Calculated properties

zinc-blende GaP (F-43m)
functional: PBE+D3(BJ)
ν (Hill average): 0.255
Vickers hardness (empirical model): 7.592 GPa
aggregate compressional wave velocity V_P: 6.150 km s⁻¹
transverse elastic wave velocity in the polycrystal: 3.525 km s⁻¹
elastic Debye temperature θ_D: 424.9 K
lab value: Poisson's ratio 0.31 (single crystal), Knoop hardness 964 kgf/mm² (zincblende), longitudinal speed of sound 6.32 km/s (298 K), transverse speed of sound 3.75 km/s, Debye temperature 468 K (zincblende)

rock-salt ScN (Fm-3m)
functional: DFT-PBEsol
ν (Hill average): 0.188
aggregate compressional wave velocity V_P: 9.981 km s⁻¹
transverse elastic wave velocity in the polycrystal: 6.190 km s⁻¹
elastic Debye temperature θ_D: 908.6 K
lab value: Debye temperature 721 K

rocksalt CHf (Fm-3m)
functional: DFT-PBE
ν (Hill average): 0.196
aggregate compressional wave velocity V_P: 6.225 km s⁻¹
transverse elastic wave velocity in the polycrystal: 3.827 km s⁻¹
elastic Debye temperature θ_D: 539.7 K
lab value: Poisson's ratio 0.18 (298 K), Debye temperature 549 K (NaCl type, calorimetric)

face-centered cubic Cd
functional: RPBE
ν (Hill average): 0.366
lab value: Cd (P63/mmc): Poisson's ratio 0.3 (293 K, isotropic solid)

CdF3Li (Pm-3m)
functional: BLYP
ν (Hill average): 0.376

Hf3InN4 (Pm-3m)
functional: DFT-PBE
ν (Hill average): 0.287
aggregate compressional wave velocity V_P: 5.565 km s⁻¹
transverse elastic wave velocity in the polycrystal: 3.039 km s⁻¹
elastic Debye temperature θ_D: 439.0 K

BaO3Ti (Pm-3m), at the lattice parameters of BaTaO3
functional: DFT-PBE
ν (Hill average): 0.207
aggregate compressional wave velocity V_P: 6.643 km s⁻¹
transverse elastic wave velocity in the polycrystal: 4.040 km s⁻¹
elastic Debye temperature θ_D: 552.2 K
lab value: unstrained BaO3Ti (P4mm): Poisson's ratio 0.31 (ceramic, density 5.5 g/cm3), longitudinal speed of sound 5.3 km/s (piezoelectric transducer material), transverse speed of sound 3.16 km/s (ceramic, poled, 90° cut to poling axis)

pyrite-type RuS2 (Pa-3)
functional: DFT (LDA)
ν (Hill average): 0.225
aggregate compressional wave velocity V_P: 7.819 km s⁻¹
transverse elastic wave velocity in the polycrystal: 4.656 km s⁻¹
elastic Debye temperature θ_D: 630.5 K

vacancy-ordered double perovskite Cl6Cs2Sn
functional: DFT (LDA)
ν (Hill average): 0.281
aggregate compressional wave velocity V_P: 2.875 km s⁻¹
transverse elastic wave velocity in the polycrystal: 1.585 km s⁻¹
elastic Debye temperature θ_D: 173.3 K

O3SrTi (Pm-3m), at the lattice parameters of SrZrO3
functional: DFT (LDA)
ν (Hill average): 0.149
aggregate compressional wave velocity V_P: 6.420 km s⁻¹
transverse elastic wave velocity in the polycrystal: 4.122 km s⁻¹
elastic Debye temperature θ_D: 561.7 K
lab value: O3SrTi (perovskite, Pm-3m): transverse speed of sound 4.77 km/s (isotropic aggregate); unstrained O3SrTi (I4/mcm): Debye temperature 495 K (single crystal, calorimetric, relaxation calorimetry); unstrained O3SrTi (perovskite, cubic, Pm-3m): Poisson's ratio 0.226 (298 K, Hill average of single-crystal constants, ultrasonic pulse), longitudinal speed of sound 8.029 km/s (298 K, Hill average of single-crystal constants, ultrasonic pulse)

O3PbTi (Pm-3m), at the lattice parameters of PbZrO3
functional: DFT-PBEsol
ν (Hill average): 0.232
aggregate compressional wave velocity V_P: 4.770 km s⁻¹
transverse elastic wave velocity in the polycrystal: 2.818 km s⁻¹
elastic Debye temperature θ_D: 383.2 K
lab value: unstrained O3PbTi (perovskite, P4mm): Poisson's ratio 0.2 (ceramic, approximate); unstrained O3PbTi (P4mm): Debye temperature 337 K (polycrystal, calorimetric, specific heat)

rocksalt BN
functional: DFT (LDA)
ν (Hill average): 0.159
lab value: BN (F-43m): Poisson's ratio 0.12 (single crystal, dense-aggregate value from single-crystal elastic constants)